DFT results

Q: What does r2SCAN+rVV10 give for Pb3Po2Se [P-3m1, No. 164]?
A: The static dielectric constant κ is 627.7.

Task: estimate the a learned potential, Reuss's bound at 300 K, on a structure that the potential relaxed and DFT didn't result for Cu3Sn [Pmmn, No. 59].
Answer: Reuss bulk modulus at 300 K from a machine-learning interatomic potential 115.4 GPa
In experiments on Cu3Sn (Pmmn), the bulk modulus is 113.8 GPa (ultrasonic pulse-echo).

Q: What does r2SCAN, from the Fermi surface give for KTi3Bi3Te [R-3m]?
A: The average plasma frequency is 2.05 eV.

Task: estimate the rev-vdW-DF2 result for joséite-A (Bi4TeS2).
Answer: atomic volume 30.4 Å3/atom